LuPdCuSn [F-43m] / PBEsol / density of states within about 0.2 eV of the Fermi level 0.333 states/eV per atom / mean Fermi velocity 6.461 10⁵ m/s / shear modulus (Hill average) 30.25 GPa / Young's modulus (Hill average) 83.70 GPa / elastic constant C11 137.9 GPa / elastic constant C12 110.5 GPa
HfSn₂Te₆ [P-3m1] / rVV10 / density of states within about 0.2 eV of the Fermi level 0.522 states/eV per atom
1T-TiTe₂, +3% shear, axes [1-100] and [11-20] / rVV10 / density of states within about 0.2 eV of the Fermi level 0.520 states/eV per atom / mean Fermi velocity 3.710 10⁵ m/s / energy relative to the unstrained cell 2.037 meV/atom / shear stress 0.817 GPa
TaNbCu₃Ru₃ [P4mm], in the unit cell of TaNbCu₃Al₃ / HSE06 / density of states within about 0.2 eV of the Fermi level 0.504 states/eV per atom
AuBeAs [P63mc] / PBEsol / density of states within about 0.2 eV of the Fermi level 0.083 states/eV per atom
Y₂RuAl [P4/mmm] / r2SCAN / density of states within about 0.2 eV of the Fermi level 0.485 states/eV per atom / mean Fermi velocity 5.227 10⁵ m/s / Drude plasma energy (mean over directions) 4.606 eV / Drude plasma energy (in the basal plane) 4.441 eV / Drude plasma energy (along c) 4.917 eV / resistivity times mean free path, ρλ (mean over directions) 15.15 10⁻¹⁶ Ω m²
MoCo [Pmma] / v2-sregTM / density of states within about 0.2 eV of the Fermi level 0.897 states/eV per atom / mean Fermi velocity 3.922 10⁵ m/s
SrCuSi3 [I4mm] / HSE06 / density of states within about 0.2 eV of the Fermi level 0.162 states/eV per atom
MgFePt₂ [P4/mmm], +1% (001) biaxial strain, out-of-plane dimension fixed / r2SCAN / density of states within about 0.2 eV of the Fermi level 0.500 states/eV per atom / mean Fermi velocity 4.972 10⁵ m/s / spin polarisation near the Fermi level -60.19 % / largest spin moment on one atom 3.432 μB / energy relative to the unstrained cell 3.340 meV/atom / mean in-plane stress, positive in tension 3.501 GPa
PbSn [R-3m] / SOGGA / density of states within about 0.2 eV of the Fermi level 0.195 states/eV per atom
MnCo2Sn3 [Cmmm], +1% biaxial strain in the (100) plane / HSE06 (remark: doubtful: it relaxed to a cell whose proportions differ from the given one's by over 8%) / density of states within about 0.2 eV of the Fermi level 0.272 states/eV per atom / spin polarisation near the Fermi level 26.90 % / largest spin moment on one atom 4.050 μB / energy relative to the unstrained cell 1.640 meV/atom / mean in-plane stress, positive in tension 1.352 GPa
YScCTe [P-3m1] / LDA / density of states within about 0.2 eV of the Fermi level 0.265 states/eV per atom
B20 PtAl [P213], +2.25% shear strain between [110] and [001] / r2SCAN-L / density of states within about 0.2 eV of the Fermi level 0.220 states/eV per atom / energy relative to the unstrained cell 1.747 meV/atom / shear stress 1.671 GPa
PtSe [R3m], under biaxial strain of +1% in the (0001) plane / r2SCAN / density of states within about 0.2 eV of the Fermi level 0.450 states/eV per atom / energy relative to the unstrained cell 2.273 meV/atom / mean in-plane stress, positive in tension 1.830 GPa
PtCu [Pmma] / PBEsol / density of states within about 0.2 eV of the Fermi level 0.950 states/eV per atom / mean Fermi velocity 3.111 10⁵ m/s
TiIrAgGa [F-43m] / PBEsol / density of states within about 0.2 eV of the Fermi level 0.845 states/eV per atom / mean Fermi velocity 2.843 10⁵ m/s / shear modulus (Hill average) 24.43 GPa / Young's modulus (Hill average) 70.22 GPa / elastic constant C11 189.1 GPa / elastic constant C12 184.3 GPa
SnSeTe [P6₃mc], in the unit cell of TiSeTe / r2SCAN+rVV10 / density of states within about 0.2 eV of the Fermi level 0.480 states/eV per atom
SrPdSb [P6₃/mmc] / PBEsol / density of states within about 0.2 eV of the Fermi level 0.830 states/eV per atom / shear modulus (Hill average) 25.30 GPa / Young's modulus (Hill average) 66.67 GPa / elastic constant C11 127.5 GPa / elastic constant C12 81.87 GPa / elastic constant C13 31.63 GPa
ScRh3B2 [P6/mmm] / LDA / density of states within about 0.2 eV of the Fermi level 0.454 states/eV per atom
Cu4Bi [I4/m] / HSE06 / density of states within about 0.2 eV of the Fermi level 0.233 states/eV per atom / elastic constant C11 110.2 GPa / elastic constant C12 65.84 GPa / elastic constant C13 86.12 GPa / elastic constant C33 93.52 GPa / elastic constant C44 27.04 GPa
ScAg₂Ga [P4/mmm] / HSE12 / density of states within about 0.2 eV of the Fermi level 0.304 states/eV per atom / mean Fermi velocity 6.813 10⁵ m/s
MoGe [P2₁3] / PBEsol / density of states within about 0.2 eV of the Fermi level 0.728 states/eV per atom
V₄SiSnC₂ [P-6m2] / r2SCAN+SOC / density of states within about 0.2 eV of the Fermi level 0.682 states/eV per atom
CoPt3 [C2/m], +3.6% biaxial strain in the (001) plane / LDA / density of states within about 0.2 eV of the Fermi level 1.388 states/eV per atom / mean Fermi velocity 2.939 10⁵ m/s / spin polarisation near the Fermi level -33.30 % / largest spin moment on one atom 1.985 μB; vs measured: unstrained CoPt3 (Pm-3m): ordered moment 1.64 μB (for Co, polarized neutron diffraction)
Zr₃In [P6₃/mmc] / HSE12s / density of states within about 0.2 eV of the Fermi level 0.681 states/eV per atom / shear modulus (Hill average) 49.72 GPa / Young's modulus (Hill average) 128.4 GPa / elastic constant C11 162.7 GPa / elastic constant C12 80.42 GPa / elastic constant C13 58.17 GPa
Sn₃Te₂Se [R32] / r2SCAN+SOC / density of states within about 0.2 eV of the Fermi level 0.320 states/eV per atom
V₂TaSi₂ [P4/mbm] / PBEsol (remark: doubtful: the average over energy may be far from the value at the Fermi level itself, and can even change the other way) / density of states within about 0.2 eV of the Fermi level 0.818 states/eV per atom
B11 AgTi [P4/nmm] / LAK / density of states within about 0.2 eV of the Fermi level 0.445 states/eV per atom
TaAu₃ [I4/mmm] / LDA / density of states within about 0.2 eV of the Fermi level 0.369 states/eV per atom / mean Fermi velocity 5.429 10⁵ m/s
LaTi₂PdIr [I4mm] / HSE06 / density of states within about 0.2 eV of the Fermi level 0.612 states/eV per atom
Ba2NaO3 [Immm] / GAM / density of states within about 0.2 eV of the Fermi level 1.759 states/eV per atom
NiCu₇ [Fm-3m] / LDA / density of states within about 0.2 eV of the Fermi level 0.333 states/eV per atom